At the GW (G0W0@r2SCAN) level, Li8N2Se (I41md) shows a calculated bandgap of 3.60 eV.

According to HSE06, LiInNpBr₆ (No. 163) has a calculated bandgap of 1.45 eV.

According to HSE06, Na₃GdI₂Br₄ (No. 5) has a calculated bandgap of 4.27 eV.

At the HSE06 level, LaWN₃ (No. 40) shows a calculated bandgap of 2.32 eV. In the lab, LaWN3 (R3c) shows a band gap of 1.2 eV (powder).

At the HSE06 level, FrEuBr3 (Cmcm) shows a calculated bandgap of 3.15 eV.

According to HSE06, CsK(BF₄)₂ (No. 166) has a calculated bandgap of 10.38 eV.

At the HSE06 level, RbHgScF6 (P312) shows a calculated bandgap of 5.41 eV.

According to HSE06, Ca₃Fe₅Sn₃O₁₆ (No. 6) has a calculated bandgap of 0.00 eV.